Computed values

Within DFT-r2SCAN, γ-silicon nitride [Fd-3m, no. 227] (biaxially strained by +2% in the (111) plane) is found to have a strain energy E<sub>s</sub> of 17.00 meV atom⁻¹ and an average in-plane normal stress (+ tensile, − compressive) of 15.86 GPa.

Hf<sub>2</sub>InNb<sub>2</sub> [I4/mmm, no. 139] was studied in DFT-r2SCAN, where its V/N equals 20.3 Å³/atom.

Within DFT-HSE06, LaAsO4 [I41/amd] (remark: doubtful: it includes the strain energy of another functional's geometry) is found to have a heat of formation of -2.50 eV/atom. As measured, LaAsO4 (P21/c) has a formation enthalpy of -1556.9 kJ/mol, or -2.6894 eV/atom (298 K).

Within DFT-HSE06, Au<sub>3</sub>Te<sub>4</sub>V [P-43m, no. 215] is found to have a calculated smallest direct gap of 1.242 eV.

Within HISS, 21R-silicon carbide is found to have a calculated smallest direct gap of 4.561 eV. Measurements on SiC (cubic, F-43m) find a smallest direct gap of 6.0 eV (300 K).

Within OFR2, AlB<sub>4</sub>Mo [P6/mmm, no. 191] is found to have a V/N of 8.6 Å³/atom.

ScAlN2 [P4/mmm] (at 2 GPa) was studied in DFT-HSE06, where its calculated smallest direct gap equals 1.791 eV.

ordered NaBr<sub>0.75</sub>I<sub>0.25</sub> [Pm-3m, no. 221] was studied in DFT (LDA), where its electron effective mass equals 0.28 m0.

HfO<sub>8</sub>SiZr<sub>2</sub> [P-42m, no. 111] was studied in vdW-DF3-opt2, where its calculated smallest direct gap equals 3.828 eV.

Within DFT-HSE06, monoclinic LiCuIn₂Te₃Se [Cm] is found to have a frequency of the highest optical mode at Γ in the computed cell of 344.6 cm^-1 and a LiCuIn<sub>2</sub>Te<sub>4</sub>–LiCuIn<sub>2</sub>Se<sub>4</sub> mixing energy (I-42m endmembers as reference) of 6.913 meV atom⁻¹.

Within DFT-r2SCAN, Au<sub>2</sub>F<sub>2</sub>SSeSr<sub>2</sub> [P4mm, no. 99] is found to have an electron effective mass of 0.30 m0.

Within r2SCAN+rVV10, AgAlNi<sub>2</sub>O<sub>4</sub> [I-42m, no. 121] (biaxially strained by +2.4% in the (110) plane) is found to have a net magnetization of 0.50 μB/atom.

Within DFT-HSE06, Ba<sub>3</sub>Mg<sub>2</sub>S<sub>6</sub>Sr [Cm, no. 8] is found to have a calculated smallest direct gap of 3.314 eV.

Within TM, AlGa<sub>2</sub>Ta [I4/mmm, no. 139] is found to have a heat of formation of -0.28 eV/atom.

MnGa2Se4 [I-4] was studied in B3LYP, where its V/N equals 27.0 Å³/atom. Experimentally, it has a volume of 24.76 Å³/atom (diffraction).

Within PET-OMat-S (machine-learned potential), RuSeZr [F-43m, no. 216] is found to have a heat of formation of -0.61 eV/atom.